Bi_Sn (site 3 of 3) in orthorhombic La2 Mg1 Pt3 Sn4 (space group C222, no. 21) (1 in 12) was studied in HSE06 (remark: doubtful: it includes the strain energy of another functional's geometry), where its substitution energy equals 0.17 eV.

orthorhombic manganese(II) orthogermanate (space group Pbam, no. 55) was studied in r2SCAN+rVV10 (remark: not the ground state), where its largest single-site spin moment (m_max) equals 4.339 μB.

Within r2SCAN, the (010) orthorhombic Ge3 Si1 surface (space group Pmc2₁, no. 26) (13.7 Å film, hydrogen-capped) is found to have an ionization potential (IP) of 4.37 eV.

Within MACE-MPA-0 (machine-learned potential), the (110) MgAgAs-type LuPtSb surface (6.8 Å film) is found to have a specific surface energy of 1.10 J m-2.

Measurements on Ag1 C1 N1 O1 (Cmcm) find a = 3.88, b = 10.752, c = 5.804 Å (crystal structure redetermination, on the paper's own axes). Within rVV10, orthorhombic Ag1 C1 N1 O1 (space group Cmcm, no. 63) (remark: doubtful) is found to have a lattice parameter a of 3.726 Å.

Sb_Mg in calcium titanate-type magnesium aluminum oxide (1 in 10) was studied in PBEsol, where its net spin magnetisation per cell equals 1 μB and its largest single-site spin moment (m_max) equals 0.196 μB.

Within r2SCAN+SOC, Cᵢ⁰ in rhombohedral C1 N4 Y5 (space group R3̄m, no. 166) (30-atom cell) is found to have a D(E) averaged from about 0.4 eV below to about 0.4 eV above E_F of 0.104 states/eV per atom.

the (100) monoclinic In3 Mg2 Pd2 surface (space group C2/m, no. 12) (9.1 Å film) was studied in HSE06, where its D(E) averaged from about 0.2 eV below to about 0.2 eV above E_F equals 0.297 states/eV per atom.

P substituting for O (site 1 of 2) in Mg2ScNbO6 (space group R3) (1 in 24) was studied in HSE06, where its substitution energy equals 8.05 eV.

Within SG4, the (100) tetragonal Cu1 F1 S1 Sr1 surface (space group P4/nmm, no. 129) (9.7 Å film) is found to have an electron affinity (EA) of 2.15 eV.

The (10-11) surface of Sc2Ag2C (space group R-3m) (11.2 Å film) was studied in HSEsol, where its calculated band-gap energy equals 0.00 eV.

Within optB88-vdW, the (0001) hexagonal Mo1 Pd3 Pt3 surface (space group P6₃/m, no. 176) (11.2 Å film) is found to have a work function Φ of 5.39 eV.